Simulation summary

At the CAM-B3LYP level, S6SnZr2 [P-3m1] (-1.2% (0001) biaxial strain) shows a theoretical band gap of 4.37 eV.
Experimentally, FeGe2 (I4/mcm) has a band gap of 0 eV (metallic, no gap). According to HSE, CuAl2-type iron digermanide has a theoretical band gap of 0.00 eV.
As measured, N2 (Pa-3) has an optical gap of 8.5 eV (film, 6 K, VUV absorption). According to DD-RSH-CAM, nitrogen [C2/m] (under 2 GPa pressure) has a theoretical band gap of 13.94 eV.
At the HSE level, ScHfAu4Si2 [Amm2] (on the lattice of ScHfPt4Si2) shows a theoretical band gap of 0.00 eV.
According to HSE06+SOC, NdSCl [P4/nmm] has a theoretical band gap of 1.80 eV.
According to r²SCAN, Hg9Mg2S6Te6Zn [Cm] has a theoretical band gap of 0.00 eV.
According to HSE06+D3(BJ), C12H12I4CuN2 [P-1] (remark: doubtful: a missing or small moment may come from starting with too little spin, or none) has a theoretical band gap of 0.00 eV.
According to HSE, Ga2N7Sc3Y2 [R3m] (under 6 GPa pressure) has a theoretical band gap of 1.33 eV.
At the r²SCAN level, Fe5GaIn2 [P4/mmm] shows a theoretical band gap of 0.00 eV.
At the SG4 level, CdN3 [P21/c] shows a theoretical band gap of 1.55 eV.
According to LMBJ, potassium tellurate [I4/mmm] has a theoretical band gap of 2.95 eV.
According to HSE, AgO2Tl [R-3m] (+1.2% (11-20) biaxial strain) (remark: doubtful) has a theoretical band gap of 0.20 eV.
Measurements on ThS (Fm-3m) find a band gap of 0 eV (a metal, no gap). At the LDA level, ThS [Fm-3m] shows a theoretical band gap of 0.00 eV.
At the r²SCAN level, MnNi10 [C2/m] ([010] axis strained uniaxially by +3.6%) shows a theoretical band gap of 0.00 eV.
According to LDA, GeZr5 [P-62m] has a theoretical band gap of 0.00 eV.
According to HSE, IrNiPt [P3m1] has a theoretical band gap of 0.00 eV.